Relaxed structures from a DFT study of Pt on Sn's site in SnO2 (P42/mnm)

They can include metastable forms and reference structures, such as a clean host or a free molecule. Learned potentials proposed many of the starting structures, and made any amorphous part.

A periodic cell (O48PtSn23), relaxed in r2SCAN:
72
Lattice="9.5187 0 0 0 9.5187 0 0 0 9.6027" pbc="T T T"
O 3.835 0.922 1.6
O 8.613 0.902 1.575
Sn 2.363 2.362 1.599
Sn 7.15 2.37 1.589
O 0.925 3.836 1.6
O 5.688 3.833 1.594
O 3.833 5.686 1.594
O 8.596 5.683 1.6
Sn 2.371 7.149 1.588
Sn 7.158 7.157 1.599
O 0.907 8.616 1.576
O 5.686 8.597 1.6
Sn 0.001 0 3.2
Sn 4.761 0.001 3.2
O 6.232 1.444 3.194
O 1.456 1.458 3.211
O 3.306 3.304 3.19
O 8.077 3.286 3.193
Sn 0.001 4.76 3.2
Sn 4.761 4.759 3.195
O 1.443 6.234 3.193
O 6.215 6.215 3.191
O 3.288 8.075 3.193
O 8.064 8.062 3.211
O 3.849 0.935 4.8
O 8.594 0.924 4.8
Sn 2.392 2.391 4.8
Sn 7.142 2.378 4.8
O 0.937 3.849 4.8
O 5.687 3.833 4.8
O 3.833 5.685 4.799
O 8.583 5.67 4.8
Sn 2.379 7.141 4.8
Sn 7.129 7.127 4.8
O 0.926 8.595 4.8
O 5.672 8.584 4.8
Sn 0 0.001 6.4
Sn 4.76 0 6.4
O 6.233 1.444 6.407
O 1.457 1.457 6.388
O 3.305 3.304 6.409
O 8.078 3.286 6.406
Sn 0.001 4.76 6.4
Sn 4.76 4.76 6.404
O 1.444 6.233 6.406
O 6.215 6.215 6.409
O 3.289 8.075 6.406
O 8.064 8.061 6.388
O 3.835 0.922 8
O 8.613 0.902 8.025
Sn 2.363 2.362 8.001
Sn 7.15 2.37 8.011
O 0.925 3.836 7.999
O 5.688 3.833 8.005
O 3.833 5.686 8.005
O 8.595 5.683 7.999
Sn 2.371 7.15 8.011
Sn 7.158 7.157 8.001
O 0.907 8.617 8.024
O 5.686 8.597 8
Sn 4.761 0.001 9.601
O 1.428 1.431 9.601
O 6.209 1.459 9.601
O 3.288 3.286 9.601
O 8.063 3.309 9.601
Sn 0.001 4.76 9.601
Sn 4.76 4.759 9.601
O 1.458 6.21 9.601
O 6.232 6.233 9.601
O 3.312 8.06 9.601
O 8.092 8.086 9.601
Pt 0.001 9.517 9.601

A periodic cell (O48PtSn23, charge +2), relaxed in r2SCAN with forces of up to 0.16 eV/Å left:
72
Lattice="9.5187 0 0 0 9.5187 0 0 0 9.6027" pbc="T T T"
O 8.632 0.9 1.528
O 0.9 8.629 1.531
O 3.823 0.92 1.584
Sn 2.39 2.389 1.612
Sn 7.13 2.399 1.583
O 0.921 3.822 1.585
O 5.682 3.846 1.583
O 3.846 5.681 1.584
O 8.607 5.704 1.584
Sn 2.399 7.13 1.583
Sn 7.141 7.14 1.614
O 5.704 8.606 1.585
Sn 0.008 0.006 3.21
Sn 4.764 0.006 3.194
O 6.246 1.441 3.177
O 1.454 1.455 3.188
O 3.314 3.311 3.194
O 8.087 3.281 3.177
Sn 0.003 4.764 3.194
Sn 4.767 4.766 3.198
O 1.441 6.246 3.177
O 6.22 6.217 3.196
O 3.282 8.087 3.177
O 8.076 8.078 3.189
O 3.849 0.938 4.793
O 8.597 0.932 4.794
Sn 2.389 2.389 4.791
Sn 7.143 2.386 4.793
O 0.939 3.849 4.793
O 5.694 3.836 4.794
O 3.836 5.693 4.793
O 8.589 5.678 4.794
Sn 2.387 7.142 4.793
Sn 7.143 7.143 4.791
O 0.933 8.597 4.793
O 5.678 8.589 4.793
Sn 0.006 0.007 6.378
Sn 4.764 0.003 6.393
O 6.246 1.441 6.409
O 1.455 1.454 6.395
O 3.311 3.313 6.388
O 8.087 3.282 6.409
Sn 0.006 4.764 6.393
Sn 4.766 4.766 6.389
O 1.442 6.246 6.409
O 6.218 6.22 6.388
O 3.281 8.086 6.41
O 8.078 8.077 6.394
O 3.822 0.921 8.001
Sn 2.39 2.391 7.969
Sn 7.13 2.399 8.005
O 0.921 3.822 8.001
O 5.682 3.845 8.001
O 3.846 5.681 8.002
O 8.607 5.706 8.001
Sn 2.4 7.128 8.005
Sn 7.142 7.143 7.969
O 5.705 8.607 8.001
O 8.628 0.9 8.054
O 0.898 8.627 8.058
Pt 0.002 0.002 9.592
Sn 4.764 0.004 9.593
O 1.388 1.386 9.592
O 6.226 1.454 9.596
O 3.276 3.276 9.592
O 8.075 3.301 9.595
Sn 0.005 4.764 9.593
Sn 4.765 4.765 9.593
O 1.455 6.226 9.595
O 6.253 6.253 9.593
O 3.301 8.074 9.594
O 8.137 8.138 9.595

A periodic cell (O48PtSn23, charge +1, atomic moments summing to 0.9 μB), relaxed in r2SCAN:
72
Lattice="9.5187 0 0 0 9.5187 0 0 0 9.6027" pbc="T T T"
O 3.826 0.92 1.593
O 8.624 0.9 1.55
Sn 2.38 2.379 1.614
Sn 7.14 2.389 1.587
O 0.923 3.826 1.592
O 5.685 3.843 1.591
O 3.842 5.682 1.591
O 8.604 5.698 1.593
Sn 2.389 7.139 1.587
Sn 7.149 7.147 1.614
O 0.903 8.625 1.55
O 5.702 8.605 1.593
Sn 0.006 0.003 3.207
Sn 4.765 0.004 3.199
O 6.242 1.445 3.186
O 1.456 1.457 3.202
O 3.312 3.309 3.196
O 8.086 3.284 3.185
Sn 0.006 4.763 3.199
Sn 4.765 4.764 3.201
O 1.444 6.243 3.186
O 6.218 6.218 3.197
O 3.287 8.083 3.186
O 8.072 8.07 3.201
O 3.851 0.938 4.798
O 8.597 0.927 4.798
Sn 2.392 2.39 4.798
Sn 7.146 2.384 4.798
O 5.693 3.835 4.799
O 0.941 3.851 4.799
O 3.835 5.69 4.799
O 8.587 5.674 4.798
Sn 2.385 7.144 4.798
Sn 7.139 7.137 4.798
O 0.93 8.598 4.799
O 5.677 8.588 4.799
Sn 0.004 0.005 6.391
Sn 4.764 0.005 6.398
O 6.242 1.445 6.411
O 1.457 1.456 6.394
O 3.311 3.309 6.399
O 8.086 3.284 6.411
Sn 0.006 4.764 6.398
Sn 4.765 4.764 6.397
O 1.444 6.243 6.412
O 6.218 6.219 6.399
O 3.286 8.083 6.412
O 8.073 8.069 6.395
O 3.825 0.92 8.004
O 8.623 0.901 8.045
Sn 2.38 2.379 7.982
Sn 7.14 2.389 8.011
O 0.924 3.827 8.004
O 5.685 3.843 8.007
O 3.842 5.682 8.007
O 8.604 5.699 8.004
Sn 2.39 7.139 8.011
Sn 7.148 7.148 7.983
O 0.902 8.626 8.049
O 5.702 8.605 8.004
Pt 0.002 0.005 9.599
Sn 4.765 0.004 9.6
O 1.394 1.396 9.6
O 6.218 1.46 9.6
O 3.278 3.275 9.599
O 8.071 3.308 9.6
Sn 0.006 4.764 9.599
Sn 4.764 4.763 9.6
O 1.458 6.219 9.6
O 6.25 6.25 9.6
O 3.311 8.068 9.6
O 8.132 8.13 9.6

A periodic cell (O96PtSn47), relaxed in r2SCAN with forces of up to 0.13 eV/Å left:
144
Lattice="-9.5187 -9.5187 0 9.5187 -9.5187 0 0 -9.5187 9.6027" pbc="T T T"
O 1.43 -17.605 0
O -1.457 -15.727 0
Sn 0.001 -14.278 0
O -3.303 -12.821 0
O 1.454 -12.823 0
O -6.207 -10.977 0
O -1.454 -10.973 0
O 3.304 -10.973 0
Sn -4.759 -9.518 0
Sn 0 -9.519 0
Sn 4.759 -9.519 0
O -3.304 -8.064 0
O 1.454 -8.064 0
O 6.207 -8.061 0
O -6.23 -6.231 0
O -1.455 -6.215 0
O 3.303 -6.216 0
Sn -4.76 -4.759 0
Sn -0.001 -4.759 0
Sn 4.759 -4.759 0
O -3.289 -3.288 0
O 1.457 -3.31 0
O -1.429 -1.432 0
Pt 0 0.002 0
O -0.907 -18.133 1.572
Sn -2.373 -16.665 1.589
Sn 2.366 -16.671 1.604
O -3.832 -15.205 1.6
O 0.923 -15.205 1.6
O -5.687 -13.351 1.6
O -0.923 -13.353 1.602
O 3.835 -13.353 1.596
Sn -7.146 -11.891 1.589
Sn -2.379 -11.898 1.601
Sn 2.38 -11.898 1.601
Sn 7.153 -11.885 1.604
O -8.612 -10.423 1.571
O -3.834 -10.441 1.602
O 0.924 -10.443 1.602
O 5.687 -10.442 1.6
O -5.687 -8.596 1.6
O -0.925 -8.594 1.602
O 3.834 -8.596 1.602
Sn -2.38 -7.139 1.6
Sn 2.379 -7.14 1.601
O -3.835 -5.684 1.596
O 0.923 -5.685 1.601
O -0.923 -3.833 1.6
O -1.453 -20.491 3.208
Sn 0 -19.037 3.193
O -3.291 -17.592 3.194
O 1.453 -17.584 3.208
O -6.214 -15.733 3.2
O -1.445 -15.747 3.193
O 3.304 -15.734 3.197
Sn -4.76 -14.278 3.196
Sn 0.002 -14.28 3.2
Sn 4.759 -14.278 3.199
O -8.073 -12.809 3.194
O -3.305 -12.823 3.2
O 1.456 -12.823 3.202
O 6.215 -12.823 3.197
O -6.228 -10.964 3.194
O -1.455 -10.974 3.204
O 3.304 -10.975 3.202
Sn -4.761 -9.517 3.2
Sn 0 -9.519 3.204
Sn 4.761 -9.521 3.2
O -3.305 -8.063 3.202
O 1.455 -8.063 3.203
O -1.456 -6.215 3.202
Sn -0.002 -4.757 3.2
O 0.925 -19.962 4.795
O -5.681 -18.11 4.799
O -0.925 -18.113 4.795
O 3.838 -18.111 4.804
Sn -7.135 -16.654 4.803
Sn -2.38 -16.658 4.799
Sn 2.384 -16.654 4.8
Sn 7.139 -16.658 4.803
O -8.592 -15.199 4.798
O -3.835 -15.203 4.799
O 0.927 -15.199 4.804
O 5.684 -15.203 4.803
O -5.684 -13.353 4.8
O -0.927 -13.357 4.798
O 3.834 -13.353 4.803
O 8.592 -13.357 4.804
Sn -7.139 -11.898 4.799
Sn -2.384 -11.902 4.803
Sn 2.38 -11.899 4.804
Sn 7.135 -11.902 4.8
O -3.838 -10.445 4.799
O 0.925 -10.443 4.807
O 5.681 -10.446 4.804
O -0.925 -8.595 4.807
Sn 0.002 -23.799 6.402
O 1.456 -22.342 6.401
O -1.455 -20.493 6.399
O 3.304 -20.493 6.401
Sn -4.761 -19.035 6.402
Sn 0 -19.037 6.399
Sn 4.761 -19.04 6.402
O -3.305 -17.582 6.401
O 1.455 -17.582 6.399
O 6.228 -17.592 6.409
O -6.215 -15.734 6.406
O -1.456 -15.733 6.401
O 3.305 -15.733 6.403
O 8.073 -15.747 6.409
Sn -4.76 -14.278 6.404
Sn -0.002 -14.276 6.402
Sn 4.759 -14.278 6.407
O -3.304 -12.822 6.406
O 1.445 -12.809 6.409
O 6.214 -12.823 6.403
O -1.453 -10.973 6.395
O 3.29 -10.964 6.409
Sn 0 -9.519 6.41
O 1.453 -8.065 6.394
O 0.923 -24.723 8.003
O -0.923 -22.871 8.001
O 3.834 -22.872 8.006
Sn -2.379 -21.416 8.002
Sn 2.38 -21.417 8.002
O -3.834 -19.96 8.001
O 0.924 -19.962 8
O 5.686 -19.96 8.003
O -5.687 -18.115 8.003
O -0.925 -18.113 8.001
O 3.834 -18.115 8.001
O 8.611 -18.133 8.031
Sn -7.153 -16.671 7.999
Sn -2.38 -16.658 8.002
Sn 2.379 -16.659 8.002
Sn 7.146 -16.665 8.014
O -3.835 -15.203 8.006
O 0.923 -15.204 8.001
O 5.687 -15.205 8.003
O -0.923 -13.351 8.003
O 3.832 -13.351 8.003
Sn -2.366 -11.885 7.999
Sn 2.373 -11.891 8.014
O 0.907 -10.423 8.031

A periodic cell (O96PtSn47, charge +2), relaxed in r2SCAN with forces of up to 0.12 eV/Å left:
144
Lattice="-9.5187 -9.5187 0 9.5187 -9.5187 0 0 -9.5187 9.6027" pbc="T T T"
O -1.444 -15.744 0
Sn 0.002 -14.271 0
O -3.306 -12.824 0
O 1.459 -12.828 0
O -6.225 -10.964 0
O -1.455 -10.975 0
O 3.311 -10.979 0
Sn -4.753 -9.517 0
Sn 0 -9.518 0
Sn 4.753 -9.52 0
O -8.129 -8.13 0.002
O -3.311 -8.058 0
O 1.456 -8.062 0
O 6.225 -8.073 0
O -6.246 -6.247 0
O -1.459 -6.209 0
O 3.307 -6.213 0
Sn -4.759 -4.759 0
Sn -0.002 -4.766 0
Sn 4.759 -4.759 0
O -3.272 -3.272 -0.001
O 1.445 -3.293 0
O -1.39 -1.389 -0.001
O -0.895 -18.142 1.545
O -8.623 -10.412 1.544
Sn 2.381 -16.656 1.622
Sn -2.388 -16.649 1.592
O -3.834 -15.202 1.599
O 0.919 -15.226 1.591
O -5.685 -13.353 1.599
O -0.926 -13.362 1.602
O 3.838 -13.357 1.593
Sn -7.13 -11.907 1.591
Sn -2.38 -11.899 1.598
Sn 2.38 -11.898 1.599
Sn 7.138 -11.899 1.622
O -3.842 -10.444 1.602
O 0.926 -10.443 1.6
O 5.707 -10.437 1.591
O -5.708 -8.6 1.591
O -0.926 -8.593 1.6
O 3.842 -8.594 1.602
Sn -2.38 -7.139 1.599
Sn 2.381 -7.138 1.598
O -3.837 -5.68 1.594
O 0.926 -5.676 1.602
O -0.919 -3.812 1.591
O -1.448 -20.486 3.201
Sn 0 -19.036 3.218
O -3.275 -17.603 3.187
O 1.449 -17.588 3.201
O -1.433 -15.764 3.187
O -6.213 -15.732 3.197
O 3.305 -15.733 3.208
Sn -4.759 -14.277 3.2
Sn 0.005 -14.283 3.2
Sn 4.76 -14.277 3.201
O -8.085 -12.792 3.187
O -3.306 -12.823 3.196
O 1.459 -12.828 3.2
O 6.214 -12.822 3.208
O -6.244 -10.953 3.187
O -1.455 -10.974 3.198
O 3.311 -10.979 3.2
Sn -4.764 -9.515 3.2
Sn 0 -9.519 3.196
Sn 4.764 -9.524 3.2
O -3.31 -8.06 3.199
O 1.455 -8.063 3.198
O -1.46 -6.208 3.2
Sn -0.005 -4.754 3.2
Sn -2.38 -21.418 4.809
O 0.926 -19.963 4.801
O -0.926 -18.112 4.801
O 3.837 -18.111 4.806
Sn -2.379 -16.658 4.801
Sn 2.381 -16.657 4.81
O -3.832 -15.203 4.797
O 0.928 -15.199 4.806
O 5.686 -15.204 4.805
O -5.686 -13.352 4.798
O -0.928 -13.357 4.797
O 3.833 -13.352 4.805
O 8.592 -13.356 4.806
Sn -7.139 -11.898 4.801
Sn -2.381 -11.899 4.793
Sn 2.38 -11.898 4.801
O -3.837 -10.445 4.797
O 0.926 -10.444 4.802
O 5.682 -10.445 4.806
O -0.926 -8.593 4.802
O 3.837 -8.592 4.797
Sn -2.38 -7.139 4.801
Sn 2.381 -7.138 4.794
O 0.927 -5.681 4.797
Sn 0.005 -23.802 6.403
O 1.46 -22.347 6.403
O -1.454 -20.493 6.405
O 3.31 -20.496 6.403
Sn -4.764 -19.032 6.403
Sn 0 -19.037 6.406
Sn 4.764 -19.041 6.402
O -3.311 -17.577 6.403
O 1.455 -17.581 6.405
O 6.244 -17.602 6.415
O 8.085 -15.763 6.415
O -6.214 -15.734 6.395
O -1.458 -15.728 6.403
O 3.307 -15.732 6.407
Sn -4.759 -14.278 6.401
Sn -0.005 -14.273 6.402
Sn 4.76 -14.278 6.402
O -3.305 -12.823 6.395
O 1.434 -12.792 6.415
O 6.213 -12.824 6.406
O -1.449 -10.968 6.401
O 3.276 -10.953 6.415
Sn 0 -9.52 6.385
O 1.448 -8.07 6.402
O 0.919 -24.744 8.012
O -0.925 -22.88 8.001
O 3.837 -22.876 8.009
Sn -2.38 -21.418 8.005
Sn 2.38 -21.417 8.004
O -3.842 -19.962 8
O 0.926 -19.962 8.003
O 5.708 -19.955 8.011
O -5.707 -18.119 8.012
O -0.926 -18.112 8.003
O 3.842 -18.112 8.001
Sn -7.138 -16.656 7.982
Sn -2.38 -16.658 8.003
Sn 2.38 -16.657 8.005
Sn 7.13 -16.648 8.011
O -3.838 -15.199 8.009
O 0.926 -15.194 8.001
O 5.685 -15.202 8.004
O 3.834 -13.354 8.004
O -0.919 -13.33 8.012
Sn -2.38 -11.899 7.98
Sn 2.389 -11.907 8.011
O 8.622 -18.142 8.057
O 0.896 -10.414 8.057
Pt -0.001 -9.519 9.6

A periodic cell (O96PtSn47, charge +1, atomic moments summing to 0.9 μB), relaxed in r2SCAN:
144
Lattice="-9.5187 -9.5187 0 9.5187 -9.5187 0 0 -9.5187 9.6027" pbc="T T T"
O -1.448 -15.739 0
Sn -0.001 -14.273 0
O -3.305 -12.823 0
O 1.459 -12.829 0
O -6.22 -10.968 0
O -1.456 -10.975 0
O 3.31 -10.979 0
Sn -4.755 -9.519 0
Sn -0.001 -9.519 0
Sn 4.754 -9.519 0
O -8.129 -8.128 0
O -3.311 -8.059 0
O 1.455 -8.063 0
O 6.219 -8.07 0
O -6.246 -6.246 0
O -1.46 -6.209 0
O 3.304 -6.214 0
Sn -4.76 -4.759 0
Sn 0 -4.765 0
Sn 4.759 -4.76 0
O -3.273 -3.273 0
O 1.448 -3.299 0
O -1.39 -1.391 0
Pt -0.001 0.001 -0.001
O -0.898 -18.141 1.553
Sn -2.384 -16.654 1.589
Sn 2.377 -16.66 1.62
O -3.834 -15.204 1.599
O 0.92 -15.223 1.592
O -5.686 -13.353 1.599
O -0.924 -13.36 1.602
O 3.838 -13.357 1.594
Sn -7.136 -11.902 1.59
Sn -2.38 -11.899 1.599
Sn 2.379 -11.898 1.6
Sn 7.141 -11.896 1.62
O -8.622 -10.415 1.552
O -3.841 -10.442 1.602
O 0.925 -10.444 1.6
O 5.704 -10.439 1.592
O -5.705 -8.599 1.592
O -0.926 -8.594 1.6
O 3.84 -8.595 1.603
Sn -2.38 -7.14 1.6
Sn 2.379 -7.139 1.599
O -3.839 -5.681 1.594
O 0.923 -5.678 1.602
O -0.921 -3.815 1.592
O -1.452 -20.489 3.205
Sn 0 -19.038 3.209
O -3.278 -17.601 3.188
O 1.451 -17.586 3.204
O -1.436 -15.76 3.188
O -6.213 -15.732 3.196
O 3.304 -15.734 3.206
Sn -4.76 -14.278 3.199
Sn 0.003 -14.283 3.2
Sn 4.759 -14.278 3.203
O -8.083 -12.796 3.188
O -3.306 -12.825 3.196
O 1.459 -12.829 3.2
O 6.214 -12.823 3.206
O -6.241 -10.955 3.188
O -1.455 -10.974 3.198
O 3.31 -10.979 3.2
Sn -4.764 -9.515 3.2
Sn 0 -9.519 3.198
Sn 4.763 -9.523 3.2
O -3.311 -8.059 3.2
O 1.454 -8.064 3.198
O -1.46 -6.209 3.2
Sn -0.004 -4.755 3.2
Sn -2.382 -21.419 4.811
O 0.924 -19.962 4.799
O -0.925 -18.113 4.799
O 3.837 -18.111 4.805
Sn -2.38 -16.659 4.8
Sn 2.381 -16.657 4.811
O -3.834 -15.204 4.797
O 0.927 -15.2 4.805
O 5.685 -15.204 4.805
O -5.686 -13.352 4.798
O -0.928 -13.357 4.797
O 3.833 -13.352 4.806
O 8.591 -13.357 4.806
Sn -7.14 -11.898 4.8
Sn -2.382 -11.9 4.792
Sn 2.379 -11.898 4.803
O -3.838 -10.446 4.797
O 0.925 -10.443 4.804
O 5.681 -10.446 4.805
O -0.925 -8.594 4.804
O 3.837 -8.592 4.798
Sn -2.38 -7.14 4.803
Sn 2.381 -7.138 4.792
O 0.927 -5.681 4.797
Sn 0.003 -23.802 6.403
O 1.459 -22.347 6.403
O -1.455 -20.492 6.405
O 3.31 -20.497 6.403
Sn -4.765 -19.034 6.402
Sn 0 -19.038 6.405
Sn 4.763 -19.041 6.402
O -3.311 -17.578 6.403
O 1.454 -17.583 6.405
O 6.24 -17.601 6.414
O 8.082 -15.76 6.414
O -6.215 -15.734 6.396
O -1.46 -15.728 6.402
O 3.305 -15.732 6.407
Sn -4.76 -14.278 6.399
Sn -0.004 -14.274 6.402
Sn 4.759 -14.278 6.404
O -3.304 -12.823 6.396
O 1.435 -12.796 6.415
O 6.212 -12.825 6.407
O -1.452 -10.971 6.398
O 3.277 -10.955 6.414
Sn 0 -9.519 6.393
O 1.451 -8.068 6.399
O 0.92 -24.742 8.011
O -0.924 -22.878 8.001
O 3.837 -22.876 8.008
Sn -2.38 -21.417 8.004
Sn 2.379 -21.417 8.003
O -3.841 -19.961 8
O 0.925 -19.963 8.003
O 5.704 -19.957 8.011
O -5.705 -18.118 8.011
O -0.926 -18.112 8.003
O 3.84 -18.114 8.001
O 8.62 -18.141 8.049
Sn -7.142 -16.66 7.983
Sn -2.38 -16.658 8.003
Sn 2.379 -16.658 8.004
Sn 7.134 -16.654 8.013
O -3.839 -15.199 8.008
O 0.923 -15.197 8
O 5.685 -15.204 8.004
O 3.833 -13.353 8.004
O -0.921 -13.333 8.011
Sn -2.378 -11.896 7.983
Sn 2.383 -11.903 8.013
O 0.897 -10.415 8.05

A periodic cell (O48PtSn23, charge +1, net moment 1 μB), relaxed in HSE06 with forces of up to 0.15 eV/Å left:
72
Lattice="9.5187 0 0 0 9.5187 0 0 0 9.6027" pbc="T T T"
O 8.633 0.892 1.535
O 0.896 8.632 1.54
O 3.826 0.918 1.591
Sn 2.38 2.379 1.618
Sn 7.141 2.387 1.587
O 0.92 3.826 1.591
O 5.684 3.845 1.588
O 3.845 5.681 1.588
O 8.608 5.7 1.59
Sn 2.387 7.14 1.587
Sn 7.149 7.147 1.618
O 5.703 8.609 1.59
Sn 0.005 0.004 3.201
Sn 4.765 0.004 3.195
O 6.244 1.448 3.185
O 1.457 1.459 3.2
O 3.307 3.305 3.199
O 8.081 3.283 3.185
Sn 0.005 4.763 3.195
Sn 4.764 4.763 3.197
O 1.448 6.244 3.185
O 6.221 6.221 3.199
O 3.285 8.078 3.186
O 8.07 8.069 3.2
O 3.852 0.933 4.798
O 8.602 0.923 4.798
Sn 2.388 2.386 4.799
Sn 7.145 2.383 4.799
O 5.689 3.84 4.798
O 0.935 3.853 4.799
O 3.839 5.687 4.798
O 8.593 5.673 4.798
Sn 2.383 7.144 4.799
Sn 7.141 7.14 4.799
O 0.925 8.603 4.798
O 5.676 8.594 4.799
Sn 0.004 0.005 6.396
Sn 4.764 0.004 6.401
O 6.243 1.448 6.412
O 1.458 1.458 6.398
O 3.308 3.306 6.398
O 8.081 3.283 6.412
Sn 0.005 4.764 6.401
Sn 4.764 4.763 6.4
O 1.447 6.244 6.412
O 6.22 6.221 6.398
O 3.285 8.079 6.412
O 8.071 8.068 6.397
O 3.825 0.918 8.007
Sn 2.38 2.38 7.979
Sn 7.141 2.386 8.01
O 0.92 3.826 8.007
O 5.684 3.845 8.009
O 3.845 5.681 8.009
O 8.608 5.701 8.007
Sn 2.388 7.14 8.01
Sn 7.148 7.148 7.978
O 5.703 8.609 8.007
O 8.632 0.893 8.06
O 0.895 8.634 8.06
Pt 0.008 0.002 9.601
Sn 4.764 0.004 9.6
O 1.379 1.379 9.6
O 6.221 1.462 9.6
O 3.27 3.268 9.6
O 8.067 3.305 9.6
Sn 0.005 4.763 9.6
Sn 4.764 4.764 9.6
O 1.462 6.221 9.6
O 6.259 6.259 9.6
O 3.308 8.064 9.599
O 8.15 8.148 9.599

A periodic cell (O48PtSn23), relaxed in HSE06:
72
Lattice="9.5187 0 0 0 9.5187 0 0 0 9.6027" pbc="T T T"
O 3.836 0.92 1.598
O 8.62 0.896 1.562
Sn 2.363 2.362 1.597
Sn 7.151 2.369 1.589
O 0.922 3.837 1.598
O 5.686 3.835 1.593
O 3.835 5.684 1.593
O 8.599 5.683 1.598
Sn 2.37 7.15 1.589
Sn 7.157 7.157 1.597
O 0.9 8.622 1.561
O 5.685 8.6 1.598
Sn 0.002 0 3.191
Sn 4.76 0 3.196
O 6.234 1.447 3.193
O 1.458 1.459 3.207
O 3.302 3.3 3.193
O 8.074 3.284 3.193
Sn 0.001 4.759 3.196
Sn 4.76 4.759 3.192
O 1.446 6.235 3.193
O 6.219 6.219 3.193
O 3.286 8.072 3.193
O 8.062 8.06 3.207
O 3.851 0.93 4.8
O 8.6 0.918 4.8
Sn 2.387 2.387 4.8
Sn 7.143 2.377 4.8
O 5.684 3.837 4.8
O 0.932 3.851 4.8
O 3.837 5.682 4.8
O 8.589 5.668 4.8
Sn 2.378 7.142 4.8
Sn 7.133 7.132 4.8
O 0.92 8.601 4.8
O 5.67 8.589 4.8
Sn 0.001 0 6.409
Sn 4.76 0 6.404
O 6.235 1.447 6.406
O 1.458 1.458 6.393
O 3.302 3.3 6.407
O 8.074 3.283 6.406
Sn 0.001 4.759 6.404
Sn 4.76 4.76 6.407
O 1.447 6.235 6.406
O 6.219 6.219 6.407
O 3.286 8.072 6.406
O 8.062 8.059 6.393
O 3.836 0.919 8.001
O 8.62 0.897 8.037
Sn 2.363 2.362 8.002
Sn 7.151 2.369 8.011
O 0.922 3.836 8.002
O 5.686 3.835 8.007
O 3.835 5.684 8.007
O 8.599 5.682 8.001
Sn 2.37 7.15 8.01
Sn 7.158 7.156 8.003
O 0.9 8.622 8.039
O 5.685 8.599 8.002
Pt 0.001 0.002 9.601
Sn 4.76 0 9.601
O 1.424 1.425 9.601
O 6.213 1.461 9.601
O 3.285 3.283 9.601
O 8.06 3.305 9.601
Sn 0.001 4.759 9.601
Sn 4.76 4.76 9.601
O 1.46 6.214 9.601
O 6.236 6.236 9.601
O 3.307 8.058 9.601
O 8.098 8.094 9.601

A periodic cell (O48PtSn23, charge +2), relaxed in DD-RSH-CAM with forces of up to 0.13 eV/Å left:
72
Lattice="9.5187 0 0 0 9.5187 0 0 0 9.6027" pbc="T T T"
O 8.645 0.884 1.507
O 0.886 8.642 1.513
O 3.822 0.917 1.582
Sn 2.399 2.398 1.636
Sn 7.126 2.403 1.58
O 0.917 3.82 1.583
O 5.673 3.856 1.58
O 3.856 5.673 1.579
O 8.612 5.707 1.583
Sn 2.403 7.126 1.58
Sn 7.131 7.13 1.635
O 5.708 8.612 1.583
Sn 0.007 0.004 3.201
Sn 4.765 0.005 3.194
O 1.459 1.457 3.185
O 6.246 1.453 3.174
O 3.307 3.308 3.205
O 8.076 3.283 3.174
Sn 0.005 4.764 3.194
Sn 4.764 4.765 3.201
O 1.454 6.244 3.174
O 6.221 6.221 3.205
O 3.284 8.075 3.174
O 8.072 8.07 3.186
O 3.848 0.929 4.793
O 8.604 0.925 4.79
Sn 2.383 2.383 4.793
Sn 7.144 2.385 4.792
O 0.929 3.848 4.793
O 5.688 3.841 4.793
O 3.841 5.688 4.794
O 8.6 5.681 4.793
Sn 2.385 7.144 4.793
Sn 7.146 7.145 4.793
O 0.924 8.604 4.793
O 5.681 8.6 4.793
Sn 0.003 0.007 6.38
Sn 4.763 0.005 6.392
O 1.46 1.456 6.398
O 6.245 1.454 6.411
O 3.307 3.307 6.382
O 8.075 3.284 6.411
Sn 0.005 4.765 6.392
Sn 4.766 4.763 6.386
O 1.453 6.247 6.413
O 6.222 6.222 6.382
O 3.282 8.076 6.413
O 8.073 8.069 6.397
Sn 2.396 2.397 7.95
Sn 7.132 7.133 7.95
O 3.816 0.912 8.005
Sn 7.128 2.401 8.005
O 0.912 3.817 8.003
O 5.674 3.854 8.007
O 3.857 5.672 8.006
O 8.617 5.713 8.004
Sn 2.405 7.124 8.006
O 5.711 8.617 8.003
O 8.644 0.885 8.071
O 0.883 8.645 8.078
Pt 0.007 0.002 9.594
Sn 4.765 0.005 9.595
O 1.327 1.334 9.593
O 6.222 1.469 9.594
O 3.247 3.247 9.594
O 8.06 3.306 9.594
Sn 0.005 4.764 9.595
Sn 4.765 4.764 9.594
O 1.47 6.221 9.594
O 6.282 6.281 9.593
O 3.308 8.059 9.594
O 8.194 8.2 9.593
